DFT results

crystal  space group  functional  volume [Å³/atom]  expt.
Sc₃HfZr₂Ir₆  Cmmm, orthorhombic  DFT-PBEsol  16.8  -
zirconium digermanide (ZrGe₂)  P2₁/m, monoclinic  HISS  17.9  ZrGe2 (Cmcm): volume 17.78 Å³/atom (diffraction)
HfZrV₂C₃N  P2/m, monoclinic  DFT-PBEsol  10.4  -
InSbSSe2  P3m1  PET-OMat-S+D3(BJ) (machine-learned potential)  24.9  -
Ta₂RuPdSn₂  I4̄2d, tetragonal  DFT-PBEsol  19.4  -
RhZnSn  F4̄3m, cubic  DFT-PBEsol  18.4  -
Y₆Cu₆In₂Ge  C2/m, monoclinic  DFT-r2SCAN  20.8  -
zinc peroxide (ZnO₂)  Pa3̄, cubic  DFT-HSE06  9.8  -
Nb₂IrAl₃  P6₃/mmc, hexagonal  MS-B86bl  15.5  -
MgHfSb  Fmmm, orthorhombic  DFT-PBEsol  22.5  -
AgNCO  P2₁/m, monoclinic  HSE06+D3  16.0  volume 14.89 Å³/atom (diffraction)
YPd₇Si₂  I4/mmm, tetragonal  SevenNet-l3i5 (machine-learned potential)  16.6  -
Pt₂Ni₃Al₅  P2/m, monoclinic  DFT-PBEsol  12.8  -
PrVO₃  Pm3̄m, cubic  SevenNet-l3i5 (machine-learned potential)  12.2  volume 11.77 Å³/atom (diffraction)
SnSi₂O₆  C222, orthorhombic  MACE-MPA-0 (machine-learned potential)  16.5  -
HfSeTe  Pm, monoclinic  rVV10  28.9  -